DFT results

formula & symmetry & functional & cell volume per atom [Å3/atom] & measured \\
\hline
BCl$_3$ & P6$_3$/m & r2SCAN & 27.8 & volume = 26.21 Å³/atom (diffraction) \\